Computed values

tetragonal ordered Hf0.25Ti0.75O2 in P-4m2 by SevenNet-0 (machine-learned potential) => volume 10 Å^3/atom
fluorite-type Al2Cu, started as Fm-3m by DFT (LDA) => volume 15 Å^3/atom [experiment: Al2Cu (I4/mcm): volume = 14.96 Å³/atom (diffraction)]
monoclinic K4LiInF8 in C2/m by PET-MAD-S 1.6 (machine-learned potential) => volume 16 Å^3/atom
orthorhombic ordered W0.75Mo0.25S2 in Imm2, -4.5% uniaxial strain along [100] by DFT (LDA) => volume 16 Å^3/atom
SnGe in F-43m by PET-MAD-S 1.6 (machine-learned potential) => volume 29 Å^3/atom
monoclinic Fe2PtPdNi8 in P2/m by PET-OMat-S (machine-learned potential) => volume 12 Å^3/atom
tetragonal GeBiGaSe4 in I-4m2, at 2 GPa by DFT-PBE => volume 24 Å^3/atom
ZnAg6Cl8 in Fm-3m by DFT-PBEsol => volume 21 Å^3/atom
Sr3Hf2SnO9 in P4/mmm, at 5 GPa by DFT-PBE => volume 14 Å^3/atom
MgSnGe2N4 in Cm by PET-MAD-S 1.6 (machine-learned potential) => volume 13 Å^3/atom
Fe2AlB2 in Cmmm by MACE-MPA-0 (machine-learned potential) => volume 9 Å^3/atom [experiment: volume = 9.28 Å³/atom (diffraction)]
Ge3Si13 in Cm, -2% uniaxial strain along [100] by DFT-PBE => volume 21 Å^3/atom
orthorhombic TiRuPd2Si8 in Cmmm, at 12 GPa by DFT-PBEsol => volume 14 Å^3/atom
orthorhombic Li2Si2O5 in Ccc2 by DFT-PBEsol => volume 11 Å^3/atom [experiment: volume = 11.23 Å³/atom (293 K, diffraction)]
IrCoAl2 in P4/mmm, +2.4% uniaxial strain along [001] by DFT-PBEsol => volume 12 Å^3/atom
trigonal Ba3Si6N2O12 in P-3, -2% uniaxial strain along [1-100] by DFT-r2SCAN => volume 14 Å^3/atom
ferroelectric LiTaO3 in R3c by vdW-DF => volume 11 Å^3/atom [experiment: volume = 10.57 Å³/atom (293 K, diffraction)]
hexagonal PdCo2RuGe2 in P-6m2, at 5 GPa by DFT-PBE => volume 13 Å^3/atom
zinc-blende GaSb in F-43m, +1.5% biaxial strain in the (110) plane by PET-OMat-S+D3(BJ) (machine-learned potential) => volume 29 Å^3/atom
orthorhombic InGa3As3Sb in Pmm2 by PET-OMat-S (machine-learned potential) => volume 27 Å^3/atom
AuHg3 in Pm-3n by r²SCAN+SOC => volume 22 Å^3/atom
trigonal ScYAl2O6 in P-3m1, -1% biaxial strain in the (0001) plane by PET-OMat-S (machine-learned potential) => volume 11 Å^3/atom
tetragonal NbZrGe2O8 in I-4m2 by DFT-PBEsol => volume 12 Å^3/atom
ZrAgTeSe in R3m, at 2 GPa by PET-OMAD-S (machine-learned potential) => volume 22 Å^3/atom